formula  space group  case  method  remark  result  lab value
Be2SnSiAs4  #82  ε_biax = +1.6% in the (110) plane  DFT-PBEsol  -  lowest optical phonon frequency at Γ (imaginary shown as negative) 92.21 cm⁻¹  -
MnGaGe  #69  -  DFT-r2SCAN  -  length of lattice vector a 5.667 Å; b-axis lattice constant 5.670 Å; c lattice constant 11.76 Å; density 6.935 g/cm^3; average nearest-neighbor distance ⟨d_NN⟩ 2.528 Å; average nearest-neighbor distance around Ga (CN = 9) 2.710 Å  -
CsCl-type PdLi  #221  -  DFT-HSE06  without LO-TO splitting  ω_max(Γ) 362 cm⁻¹  -
LiHgBr3  #12  -  HSE06+D3(BJ)  -  electron effective mass m* 0.38 m0  -
RbIO3 (rubidium iodate)  #160  -  DFT-r2SCAN  -  V/N 19 Å³/atom  RbIO3 (Pm-3m): volume = 18.47 Å³/atom (diffraction)
NaCuHgHfSSe3  #1  -  DFT-PBEsol  -  V/N 26 Å³/atom  -
CsRbH2Br4  #97  -  PET-OMat-S (machine-learned potential)  -  modulus of rigidity (Hill average) 4.72 GPa; Hill Young's modulus E_H 12.14 GPa; elastic stiffness constant C11 15.60 GPa; elastic stiffness constant C12 9.50 GPa; elastic stiffness constant C13 5.21 GPa; elastic stiffness constant C33 14.70 GPa  -
AsTe2  #12  -  DFT-HSE06  -  V/N 29 Å³/atom  -
SrAuSb  #38  -  AM05  -  density of states within about 0.4 eV of the Fermi energy 0.264 states/eV per atom  -
Ni4PdPt3  #139  -  DFT-r2SCAN  without LO-TO splitting  ω_max(Γ) 259 cm⁻¹  -
Cs2TiBr4Cl2  #139  fixed Rb2TiBr4Cl2 cell  DFT-HSE06  -  computed minimum direct band gap 2.627 eV  -
V2CSe2  #166  -  r2SCAN+D3(BJ)  -  computed electronic band gap 0.0 eV  -
Hf2Zr3Rh  #166  -  DFT (LDA)  -  density of states within about 0.2 eV of the Fermi energy 1.161 states/eV per atom  -
WAu5  #65  -  SCAN+rVV10  -  density of states within about 0.2 eV of the Fermi energy 0.661 states/eV per atom  -
Pb3Cd2S2Se3  #160  -  DFT (LDA)  -  elastic stiffness constant C33 94.15 GPa; elastic stiffness constant C44 36.14 GPa; VRH Poisson's ratio 0.315; longitudinal sound velocity v_l (polycrystalline) 3.670 km/s; transverse sound velocity v_t of the polycrystalline aggregate 1.909 km/s; Debye temperature from elastic constants 220.7 K  -
AuIn2Sn  #119  -  DFT-PBEsol  -  formation energy per atom 0.0 eV/atom  -
Al2PSb  #31  fixed Ga2PSb cell  DFT-HSE06  -  computed electronic band gap 1.1 eV  -
BaAu2GaGe  #119  -  DFT-r2SCAN  -  lowest optical phonon frequency at Γ (imaginary shown as negative) 56.91 cm⁻¹  -
Ca3MgPNI2  #6  -  PET-MAD-S 1.6+D3(BJ) (machine-learned potential)  without LO-TO splitting  ω_max(Γ) 444 cm⁻¹  -
BaCa3ZnAg  #44  -  DFT-PBEsol  -  longitudinal sound velocity v_l (polycrystalline) 3.360 km/s; transverse sound velocity v_t of the polycrystalline aggregate 1.916 km/s; Debye temperature from elastic constants 200.5 K  -
Sr2PdCu  #160  -  WC  -  density of states within about 0.2 eV of the Fermi energy 0.576 states/eV per atom; mean Fermi speed 5.218 10⁵ m/s  -
CrTiSi3C5  #156  ε_biax = -0.5% in the (0001) plane  r2SCANh  -  largest local spin magnetic moment μ_spin 2.048 μB; E_strained − E_unstrained 0.845 meV atom⁻¹; average in-plane stress (tensile positive) -2.450 GPa  -
MgHg3Te4  #215  -  r2SCAN50  -  computed electronic band gap 2.8 eV  -
NiAlPSe  #160  -  DFT-PBEsol  -  computed electronic band gap 0.0 eV  -